First-principles data

Ba$_6$SnO$_8$ (space group Fm-3m) | rigid-ion Morse (force field) | bulk modulus: 58 GPa
ZrSe (space group P6$_3$/mmc) | PET-OMat-S (machine-learned potential) | bulk modulus: 122 GPa
Cu$_2$HgSiSSe$_3$ (space group Cm) | PET-MAD-S 1.6 (machine-learned potential) | bulk modulus: 64 GPa
titanium (space group Fd-3m) | r2SCAN | bulk modulus: 100 GPa; vs expt.: Ti (P63/mmc): bulk modulus = 105 GPa
Sr$_2$Pd$_2$Ag (space group C2/c) | MACE-MPA-0 (machine-learned potential) | bulk modulus: 46 GPa
C$_5$H$_5$F$_3$GaN (space group P2$_1$/c) | HSE06+D3(BJ) | bulk modulus: 12 GPa
Na$_2$HgSnS$_2$Te$_2$ (space group Fmm2) | PET-MAD-S 1.6 (machine-learned potential) | bulk modulus: 28 GPa
Pt2Ni3 (space group I4/mmm) | SevenNet-0 (machine-learned potential) | bulk modulus: 234 GPa
BeCu2PbTe4 (space group Ama2) | SevenNet-0 (machine-learned potential) | bulk modulus: 45 GPa
BeIn$_2$SiN$_4$ (space group I-42m) | PET-OMat-S (machine-learned potential) | bulk modulus: 154 GPa
ditungsten nitride (space group P-31m), cell parameters taken from Cr$_2$N | r2SCAN | bulk modulus: 977 GPa
PtNi$_3$S$_6$ (space group R32) | PET-OMat-S (machine-learned potential) | bulk modulus: 119 GPa
BaPbHgO$_2$Cl$_2$ (space group Cm) | HSE06 | bulk modulus: 31 GPa
Na$_2$LaYS$_4$ (space group I-4m2) | PBEsol | bulk modulus: 52 GPa
MnFe8Pt3Pd4 (space group P4mm), on the lattice of MnFe8Co3Pd4 | r2SCAN (remark: doubtful) | bulk modulus: 252 GPa
K$_2$CuCoH$_6$ (space group P-3m1) | PBEsol | bulk modulus: 30 GPa
Rh$_4$NiCu (space group P3m1) | PET-OMat-S (machine-learned potential) | bulk modulus: 209 GPa
TaCo$_2$Al$_5$ (space group I4/mmm) | PBEsol | bulk modulus: 157 GPa
Ti$_3$Si (space group Fm-3m) | HSE06 | bulk modulus: 140 GPa
NiAu$_2$ (space group Cmcm) | MACE-MPA-0 (machine-learned potential) | bulk modulus: 145 GPa
CdAl$_2$Te$_4$ (space group P-42m) | HSE06 | bulk modulus: 33 GPa
Hf$_3$Ru$_2$Ni (space group I4/mmm), ordered, space group I4/mmm, 67% unlike pairs | MACE-MPA-0 (machine-learned potential) | bulk modulus: 172 GPa
BaAuGa2 (space group Cmcm) | PET-OMAD-S (machine-learned potential) | bulk modulus: 49 GPa
AgSc2CSn (space group P4/mmm) | PBEsol | bulk modulus: 106 GPa